Calculated properties

B1 Fe1 Li1 O3 (P1) / r2SCAN+U / volume per atom 9.8 Å³/atom [observed: B1 Fe1 Li1 O3 (P21/c): volume = 9.70 Å³/atom (293 K, diffraction)]
Fe1 Rh7 (Fm-3m) / r2SCAN meta-GGA / 3d orbital population per Fe atom (occupied states) 6.4 / centre of gravity of the occupied Fe 3d states with respect to the Fermi energy -3.93 eV / 4d orbital population per Rh atom (occupied states) 8.2 / centre of gravity of the occupied Rh 4d states with respect to the Fermi energy -3.03 eV